First-principles data

- AgCuHgSiS4 in I-4: RS-DDH theoretical largest energy gap near the Fermi level 1.348 eV, theoretical E$_{gap}$ (HOMO-LUMO) 1.348 eV
- orthorhombic scandium oxyfluoride in Pnma, orthorhombic, N replacing O, 1 out of 16: r2SCAN0 (remark: doubtful) theoretical largest energy gap near the Fermi level 4.062 eV
- monoclinic Zn$_{2}$Ge$_{2}$SbP$_{3}$ in C2, monoclinic: PBEsol formation energy from the elements -0.1 eV per atom
- Bi2SbGaTe6 in Pm: HSE06 (remark: doubtful) theoretical bandgap energy 0.3 eV
- tetragonal SrTiO3 in I4/mcm: SevenNet-0 (machine-learned potential) volume 12 Å³/atom; vs measured: volume = 11.84 Å³/atom (diffraction)
- (10$\bar{1}$0) hexagonal calcium nickel aluminum silicide Ca$_{3}$NiAl$_{3}$Si$_{2}$ surface in P$\bar{6}$2m, hexagonal, thickness t = 11.8 Å: r2SCAN+rVV10 work function 3.1 eV
- monoclinic rubidium rhodizonate in C2/m, monoclinic, neutral native C interstitial, 28-atom simulation cell: r²SCAN optical reflectance for 589 nm light 20.70 %, real part of the complex refractive index at 589 nm 1.580, 589 nm extinction coefficient 1.146, real part of the complex refractive index at 193 nm 1.493, 193 nm extinction coefficient 0.103
- rhombohedral Al$_{7}$P$_{2}$AsSb$_{4}$ in R3m, rhombohedral: r²SCAN lattice parameter a 4.176 Å, c 71.78 Å
- GaAl7P8 in P3m1: DD-PBE0 theoretical largest energy gap near the Fermi level 2.470 eV, theoretical E$_{gap}$ (HOMO-LUMO) 2.470 eV
- intermetallic Ca$_{3}$Mg$_{3}$In$_{2}$Ga, (10$\bar{1}$0) thin film, about 14 Å thick, orientation given in the ordered crystal's axes, with barium in place of the outermost calcium: WC (remark: doubtful) near-Fermi-level density of states (DOS, window half-width ≈ 0.2 eV) 0.642 states/eV per atom
- ScNiGa4 in P21/m, Cd substituting for Ga (2-fold site), 1 in 16: HSE06 near-Fermi-level density of states (DOS, window half-width ≈ 0.4 eV) 0.241 states/eV per atom
- monoclinic intermetallic Pd$_{5}$Al$_{6}$ in C2/m, monoclinic, neutral Pd vacancy (site 1 of 3), 33-atom simulation cell: r²SCAN average nearest-neighbor outward relaxation at the defect site -0.046 Å, max. displacement of host atoms 0.105 Å